TiRuPtAl (I-4m2) by PET-OMat-S (machine-learned potential) => V/N 14.6 Å³ per atom
Sc3InN4 (P4/mmm), uniaxial [001] strain of +0.5% by LDA => V/N 11.3 Å³ per atom
Zr2CN (Pmma) by r²SCAN => V/N 12.5 Å³ per atom
BaPbF4 (P4/mmm) by SG4 => V/N 18.3 Å³ per atom
KLi4NBr2 (R-3m) by PBE0-1/3 => V/N 18.1 Å³ per atom
Ca2Ni (I4/mcm) by PET-OMat-S (machine-learned potential) => V/N 25.7 Å³ per atom
Hf2Pt2ZnHg (C2/m), +1.6% (001) biaxial strain by HSE06 => V/N 18.3 Å³ per atom
AgInC4N4 (P-43m), P = 3 GPa by PET-OMAD-S (machine-learned potential) => V/N 23.6 Å³ per atom
V4MoC4 (I4/m) by SG4 => V/N 9.8 Å³ per atom
Ti3GaB (Cmcm) by HSE12 => V/N 14.6 Å³ per atom
SrAg4Sb2 (R-3m), uniaxial [11-20] strain of +1% by PBEsol => V/N 22.5 Å³ per atom [experimental value: unstrained SrAg4Sb2 (R-3m): volume 23.19 Å³/atom (295 K, diffraction)]
Sc3S4 (I4/mmm), -0.8% biaxial strain in the (100) plane by PET-MAD-S 1.6 (machine-learned potential) => V/N 19.6 Å³ per atom
Pt2CuAl (P4/mmm) by LDA => V/N 13.3 Å³ per atom
La2Y2Sn2O (I4/mmm) by r²SCAN => V/N 27.0 Å³ per atom
Li2Al2Se3Te (C2) by PET-OMAD-S (machine-learned potential) => V/N 24.4 Å³ per atom
MgZnGeO4 (Cmc21) by r²SCAN => V/N 9.5 Å³ per atom
HgAl2Se4 (P-42m) by PET-OMat-S (machine-learned potential) => V/N 26.8 Å³ per atom [experimental value: HgAl2Se4 (I-4): volume 24.99 Å³/atom (diffraction)]
Pb3S2I2 (C2/m) by HSE06 => V/N 36.1 Å³ per atom
tetragonal Fe2B, P = 16 GPa by MACE-MPA-0 (machine-learned potential) => V/N 8.4 Å³ per atom [experimental value: Fe2B (I4/mcm) at ambient pressure: volume 9.24 Å³/atom (diffraction)]
KAgCl2 (P-4m2) by r²SCAN (remark: doubtful) => V/N 26.6 Å³ per atom
hexagonal LiO (P63/mmc), +0.8% biaxial strain in the (0001) plane by PET-OMat-S (machine-learned potential) => V/N 8.4 Å³ per atom [experimental value: unstrained LiO (P63/mmc): volume 8.37 Å³/atom (diffraction)]
AgCuGa2Se2Te2 (C2) by HSE06 => V/N 26.4 Å³ per atom
Rh5Sn (Cmmm) by BLYP => V/N 16.0 Å³ per atom
Sb2Se2Te (Cm) by r²SCAN+D3(BJ) => V/N 28.9 Å³ per atom [experimental value: Sb2Se2Te (R3m): volume 28.79 Å³/atom (diffraction)]